Calculated properties

When Fe13Ga3 [Amm2] is calculated with DFT (r2SCAN), the fractional change in magnetic moment per fractional change in volume is 0.68 and the bulk modulus (K) is 155 GPa. When Co<sub>4</sub>AgGa<sub>5</sub> [#123] is calculated with DFT (r2SCAN), the fractional change in magnetic moment per fractional change in volume is 1.87 and the bulk modulus (K) is 146 GPa. When CsMn<sub>2</sub>P<sub>2</sub> [#139] is calculated with DFT (r2SCAN), the fractional change in magnetic moment per fractional change in volume is 0.34 and the bulk modulus (K) is 30.0 GPa. When CoTi<sub>2</sub>S<sub>4</sub> [#12] is calculated with DFT (r2SCAN), the fractional change in magnetic moment per fractional change in volume is 1.37 and the bulk modulus (K) is 82.3 GPa. We ran DFT (r2SCAN) on SrAgPdF<sub>6</sub> [#163] and found that its fractional change in magnetic moment per fractional change in volume is -0.20 and its bulk modulus (K) is 31.9 GPa. When MnSnSb<sub>2</sub>O<sub>8</sub> [#65] is calculated with r²SCAN+U, the fractional change in magnetic moment per fractional change in volume is 0.04 and the bulk modulus (K) is 178 GPa. When PrFe<sub>2</sub>Si<sub>2</sub> [#139] is calculated with DFT (r2SCAN) (remark: 4f moments left out), the fractional change in magnetic moment per fractional change in volume is 0.65 and the bulk modulus (K) is 118 GPa. We ran DFT (r2SCAN) on Ta<sub>2</sub>NbFe<sub>3</sub> [#123] and found that its fractional change in magnetic moment per fractional change in volume is 2.72 and its bulk modulus (K) is 199 GPa. When V4Cr3Co [Pmmm] is calculated with DFT (r2SCAN), the fractional change in magnetic moment per fractional change in volume is 5.29 and the bulk modulus (K) is 135 GPa. We ran DFT (r2SCAN) on ZrNbFe [#38] and found that its fractional change in magnetic moment per fractional change in volume is 1.96 and its bulk modulus (K) is 131 GPa. When Cu<sub>3</sub>PtO<sub>6</sub> [#146] is calculated with DFT (r2SCAN), the fractional change in magnetic moment per fractional change in volume is 0.08 and the bulk modulus (K) is 202 GPa. When Ba4SrAg [P21/m] is calculated with DFT (r2SCAN), the fractional change in magnetic moment per fractional change in volume is -0.04 and the bulk modulus (K) is 10.3 GPa. When Ti<sub>8</sub>GeSb<sub>2</sub> [#12] is calculated with DFT (r2SCAN), the fractional change in magnetic moment per fractional change in volume is 2.41 and the bulk modulus (K) is 117 GPa. When Zr<sub>5</sub>Fe<sub>4</sub>Rh [#123] is calculated with DFT (r2SCAN), the fractional change in magnetic moment per fractional change in volume is 2.91 and the bulk modulus (K) is 112 GPa. We ran DFT (r2SCAN) on LaFe<sub>2</sub>SiN [#63] and found that its fractional change in magnetic moment per fractional change in volume is 0.83 and its bulk modulus (K) is 131 GPa. We ran DFT (r2SCAN) on Fe<sub>7</sub>P<sub>4</sub> [#187] and found that its fractional change in magnetic moment per fractional change in volume is 2.07 and its bulk modulus (K) is 157 GPa. We ran DFT (r2SCAN) on Sc<sub>2</sub>VPt<sub>9</sub> [#123] and found that its fractional change in magnetic moment per fractional change in volume is 2.17 and its bulk modulus (K) is 230 GPa. We ran DFT (r2SCAN) on BiGaTi2S6 [P21/m, monoclinic] and found that its fractional change in magnetic moment per fractional change in volume is 0.23. When ZrCo<sub>3</sub>Si<sub>2</sub> [#12] is calculated with DFT (r2SCAN), the fractional change in magnetic moment per fractional change in volume is 10.6 and the bulk modulus (K) is 176 GPa. When ZrTiZnAl [#99] is calculated with DFT (r2SCAN), the fractional change in magnetic moment per fractional change in volume is 1.05 and the bulk modulus (K) is 110 GPa. We ran DFT (r2SCAN) on Ti<sub>10</sub>VBi<sub>5</sub> [#97] and found that its fractional change in magnetic moment per fractional change in volume is 5.80 and its bulk modulus (K) is 94.2 GPa. When CrFeAs [#216] is calculated with DFT (r2SCAN), the fractional change in magnetic moment per fractional change in volume is 1.55 and the bulk modulus (K) is 73.6 GPa. We ran DFT (r2SCAN) on V<sub>3</sub>Ru<sub>2</sub>Pt<sub>3</sub> [#71] and found that its fractional change in magnetic moment per fractional change in volume is 3.89 and its bulk modulus (K) is 232 GPa. As measured, CeIn3 (Pm-3m) has a bulk modulus of 67 GPa (cubic). We ran DFT (r2SCAN) on CeIn<sub>3</sub> [#221] and found that its fractional change in magnetic moment per fractional change in volume is 1.11 and its bulk modulus (K) is 56.4 GPa.